Computed values

* zinc-blende aluminum monophosphide (F-43m, no. 216): HSE06+D3 E_form -0.68 eV per atom; vs experiment: formation enthalpy -164.4 kJ/mol (zincblende, 298.15 K)
* Al1 In1 O4 Zn1 (Cmcm, no. 63): HSE06 total magnetic moment per atom 0.00 Bohr magnetons per atom
* iron diantimonide (Pnnm, no. 58): PBEsol D_calc 8.59 g/cc, energy relative to the most stable decomposition products -36 meV atom⁻¹, density of states at the Fermi energy 0.21 per eV per atom; vs experiment: density 8.27 g/cm³ (seinajokite, marcasite type)
* Nb1 S4 (P4/mcc, no. 124): r2SCAN shear modulus G 57 GPa, Young's modulus E 136 GPa
* Al1 Ba1 O6 Sb1 Sr1 (F-43m, no. 216): r2SCAN computed direct band gap 2.69 eV
* S3 Sb1 Sc1 (P2_1/m, no. 11): r2SCAN+rVV10 computed band-gap energy 1.29 eV
* Sn5TeS4 (Cmc21): r2SCAN total magnetic moment per atom 0.00 Bohr magnetons per atom
* tribarium tungstate (Fm-3m, no. 225): r2SCAN V/N 17.3 Å^3/atom
* O6 Pt2 Ti1 (Pmn2_1, no. 31): r2SCAN+U shear modulus G 104 GPa, Young's modulus E 273 GPa
* zircon-type yttrium vanadate, temperature: 300: r2SCAN highest principal lattice thermal conductivity (LTC) at room temperature from an r2SCAN phonon BTE calculation 11.47 W m⁻¹ K⁻¹, mean κ_lat at room temperature with no phonon–isotope scattering (r2SCAN phonon BTE) 9.24 W m⁻¹ K⁻¹, relative weight of four-phonon processes in the scattering of heat-conducting phonons at room temperature (r2SCAN Boltzmann transport) 7.8 %, phonon mean free path at 50% cumulative lattice thermal conductivity at room temperature (BTE, r2SCAN) 23.2 nm, lattice thermal conductivity along the a axis at room temperature from the Boltzmann transport equation with r2SCAN 8.10 W m⁻¹ K⁻¹, r2SCAN lattice thermal conductivity κ_L in the b direction at room temperature from the phonon Boltzmann equation 8.10 W m⁻¹ K⁻¹; vs experiment: thermal conductivity 8.9 W/(m K) (in the basal plane, 295 K, quasi-one-dimensional flash method)
* Re1 S4 Tc1 Tl2 (R-3, no. 148): r2SCAN+rVV10 E_form -0.61 eV per atom
* ordered Zr0.25Ti0.75O2 (Pc, no. 7): HSE06 static dielectric constant 43.3